| Formula | Space group | System | Functional | Volume [Å³ per atom] | measured |
|---|---|---|---|---|---|
| Na3Ag3As2 | R-3m | - | hybrid DFT (HSE06) | 24 | - |
| VPt2Se3Te3 | P31m | - | rev-vdW-DF2 | 23 | - |
| Pd6SbTe2 | I4mm | at 5 GPa | hybrid DFT (HSE06) | 18 | - |
| Rb2BaSiSe4 | I-42m | - | DFT-PBEsol | 35 | - |
| Ga5AlP4Sb2 | P3m1 | - | PET-OMAD-S (machine-learned potential) | 23 | - |
| Mo2NbSnS8 | Amm2 | -2.4% uniaxial strain along [001] | r2SCAN+D3(BJ) | 19 | - |
| HfIrAg | Cmcm | - | DFT-PBEsol | 17 | - |
| dichromium boride | Fddd | - | PET-MAD-S 1.6 (machine-learned potential) | 9 | Cr2B (I4/mcm): volume = 9.67 Å³/atom (diffraction) |
| CdHg4Se5 | I-4 | - | DFT (r2SCAN) | 30 | - |
| manganese aluminum | Pm-3m | (001) in-plane biaxial strain of +2.4% | DFT-PBEsol | 12 | - |
| In3AlP2Sb2 | Pm | - | DFT-PBEsol | 28 | - |
| PdCu2Li2 | R-3m | - | GAM | 14 | - |